{"compound": "Ag2HgS4Sn", "space_group": "I-42m", "method": "r2SCAN", "remark": "without LO-TO splitting", "highest Γ-point phonon frequency [cm-1]": 335}
{"compound": "potassium fluoroselenite", "space_group": "P21/m", "system": "+1.6% uniaxial strain along [100]", "method": "PBEsol", "remark": "without LO-TO splitting", "highest Γ-point phonon frequency [cm-1]": 880}
{"compound": "cadmium monoxide", "space_group": "R3m", "system": "-1% uniaxial strain along [0001]", "method": "PET-OMat-S+D3(BJ) (machine-learned potential)", "remark": "without LO-TO splitting", "highest Γ-point phonon frequency [cm-1]": 442, "experimental value": "unstrained CdO (rocksalt, Fm-3m): highest zone-centre phonon 262 cm⁻¹ (infrared measurements)"}
{"compound": "Br6CdGaRb", "space_group": "P312", "system": "on the lattice of RbCdInBr6", "method": "PBEsol", "remark": "without LO-TO splitting", "highest Γ-point phonon frequency [cm-1]": 192}
{"compound": "4Hb-tantalum disulphide", "system": "-0.5% biaxial strain in the (0001) plane", "method": "r2SCAN+D3(BJ)", "remark": "without LO-TO splitting", "highest Γ-point phonon frequency [cm-1]": 402, "experimental value": "unstrained TaS2 (2H, P63/mmc): highest zone-centre phonon 400 cm⁻¹ (Raman spectroscopy)"}
{"compound": "HKNaSb", "space_group": "P3m1", "method": "r2SCAN", "remark": "without LO-TO splitting", "highest Γ-point phonon frequency [cm-1]": 1707}
{"compound": "Heusler MnCo2Si", "space_group": "Fm-3m", "system": "+3% biaxial strain in the (110) plane", "method": "r2SCAN", "remark": "without LO-TO splitting", "highest Γ-point phonon frequency [cm-1]": 340}
{"compound": "beta-CoGa", "method": "LDA", "remark": "without LO-TO splitting", "highest Γ-point phonon frequency [cm-1]": 251}
{"compound": "Ca2NiPdZn", "space_group": "Imm2", "method": "HSE12s", "remark": "without LO-TO splitting", "highest Γ-point phonon frequency [cm-1]": 200}
{"compound": "2H-metallic silver", "system": "+4.5% shear strain between [0001] and [11-20]", "method": "SCC-DFTB (tight binding)", "remark": "without LO-TO splitting", "highest Γ-point phonon frequency [cm-1]": 107}
{"compound": "In3As2Sb", "space_group": "P31m", "method": "r2SCAN", "remark": "without LO-TO splitting", "highest Γ-point phonon frequency [cm-1]": 220}
{"compound": "Al4PAsSb2", "space_group": "P3m1", "method": "r2SCAN", "remark": "without LO-TO splitting", "highest Γ-point phonon frequency [cm-1]": 427}
{"compound": "MoAl", "space_group": "Fd-3m", "method": "LDA", "remark": "without LO-TO splitting", "highest Γ-point phonon frequency [cm-1]": 363}
{"compound": "Al2GaP2Sb", "space_group": "I-4m2", "system": "+3% biaxial strain in the (001) plane", "method": "r2SCAN", "remark": "without LO-TO splitting", "highest Γ-point phonon frequency [cm-1]": 401}
{"compound": "BrI2", "space_group": "C2", "system": "+1% uniaxial strain along [010]", "method": "rVV10", "remark": "without LO-TO splitting", "highest Γ-point phonon frequency [cm-1]": 158}
{"compound": "thallium(I) hexafluoroarsenate", "space_group": "R-3", "method": "r2SCAN", "remark": "without LO-TO splitting", "highest Γ-point phonon frequency [cm-1]": 666}